First-principles data

At the r²SCAN+rVV10, against HSE06's band edges level, the H_{i} defect in Cd3BeTe4 [Pmn21] shows a defect donor level below the conduction band edge of 1.24 eV, an acceptor ionization energy of 0.84 eV, a depth of the defect's deepest level from the nearer band edge of 0.84 eV and a formation energy of H_i⁺ at the VBM of 1.15 eV.

According to LDA, HfAuIn [F-43m] has a magnetization M of 0.00 μB/atom.

At the r²SCAN level, CsCl-type PdBe shows a magnetization M of 0.00 μB/atom.

At the DD-RSH-CAM with spin-orbit coupling level, wadeite-type Rb2TiSi3O9 shows a calculated band gap of 7.70 eV.

According to r²SCAN, YNiPb3 [I4/mmm] has a formation energy from the elements of -0.22 eV atom⁻¹.

At the r²SCAN level, Cs2TeF6 [Fm-3m] shows an atomic volume of 22.3 Å3/atom.

At the r²SCAN+D4 level, PtAuSe4 [P2/m] shows a shear elastic modulus of 29 GPa and a Young modulus of 71 GPa.

According to r²SCAN+rVV10, CsRb5Mg5Br2Cl14 [Cmc21] has a density of 3.01 g cm⁻³, an energy relative to competing phases of 8 meV per atom and a cohesive energy per atom of 3.55 eV atom⁻¹.

At the HSE06+D3 level, Cd2(OH)SCl [R-3m] shows a magnetization M of 0.00 μB/atom.

At the the study of doping limits (r²SCAN, against HSE06's band edges) level, SnGeSi6 [R3m] shows a CBM energy minus n-type Fermi-level pinning energy of -1.15 eV.

At the optB86b-vdW level, BaInI2F [P4/nmm] shows a magnetization M of 0.00 μB/atom.

According to r²SCAN+rVV10, a (10-17)-oriented Na4Sn3GeP4 surface [R3m] (remark: may be polar) has a surface energy of 0.70 J/m^2.

In the lab, BaAg2GeS4 (I-42m) shows a volume of 23.36 Å³/atom (diffraction). According to r²SCAN+rVV10, BaAg2GeS4 [I-42m] has an atomic volume of 23.2 Å3/atom.

According to r²SCAN+U+rVV10, Na3Co7O14 [Cm] has an atomic volume of 10.9 Å3/atom.

At the GGA-PBEsol level, ScRhZrRuTe2 [R3m] shows a magnetization M of 0.00 μB/atom.

According to r²SCAN, Sc13Zr2N16 [I4/mmm] has a bulk modulus of 203 GPa.

At the r²SCAN level, ZnZrSe2S [P-3m1] shows a formation energy from the elements of -1.27 eV atom⁻¹.

At the r²SCAN level, Pt8Zr33N30 [P-1] shows an atomic volume of 12.9 Å3/atom.

According to r²SCAN+rVV10, NaAgSiS3 [Cc] has a magnetization M of 0.00 μB/atom.

According to r²SCAN, Sr2Ru3O12 [C2/c] (remark: the magnetic order is undecided) has a largest local moment of 0.62 μB, a magnetisation μ0M of 0.00 T and a magnetic energy difference ΔE = E_other − EFM (lowest-energy other order) of -3.5 meV per magnetic atom.

According to r²SCAN, ScGeTe [P4/nmm] has a density of 6.09 g cm⁻³, an energy relative to competing phases of 143 meV per atom, a cohesive energy per atom of 4.25 eV atom⁻¹ and a N(EF) of 0.48 per eV per atom.

At the r²SCAN level, MgSi(BO3)2 [R-3] shows an atomic volume of 8.2 Å3/atom.

At the r²SCAN level, Pd3Te2 [I4132] shows an atomic volume of 21.7 Å3/atom.

According to r²SCAN, Ta2MoPb [P4/nmm] has a magnetization M of 0.00 μB/atom.

According to r²SCAN, Cu as a dilute alloying solute in Ti4WC4N [P63/mmc] has an enthalpy of dissolution per Cu atom of 3.11 eV, a copper solution energy E_sol at saturation of 3.11 eV, a volume change per Cu solute atom of 1.1 Å³ and a heat of solution at saturation minus that from the element of 0.00 eV.

At the r²SCAN level, TaPd10Cu4 [I4/m] shows a magnetization M of 0.00 μB/atom.

At the r²SCAN level, Zn3GaN3 [R3m] shows an atomic volume of 11.6 Å3/atom.

According to r²SCAN+U, scaled to measurement, zincospiroffite (Zn2Te3O8) (ion: Mn2+) has a Mn²⁺ emission energy (r2SCAN+U) of 1.62 eV.

At the band alignment in G0W0 (on r²SCAN's bands) level, the (001) surface of CrTa2Re2O15 [P-1] (remark: the crystal distorts in a learned potential) shows an ionization energy (G0W0) of 9.80 eV and an E_vac − E_CBM (G0W0, most stable face) of 7.23 eV.

According to r²SCAN, PtGeSe [P213] has a shear elastic modulus of 79 GPa and a Young modulus of 197 GPa.

At the r²SCAN level, CeUSb2 [Fd-3m] shows a density of 7.88 g cm⁻³, an energy relative to competing phases of 16 meV per atom, a cohesive energy per atom of 4.69 eV atom⁻¹ and a N(EF) of 0.30 per eV per atom.

According to r²SCAN+rVV10, CsSc2Zr5N8 [P-6m2] has a magnetization M of 0.00 μB/atom.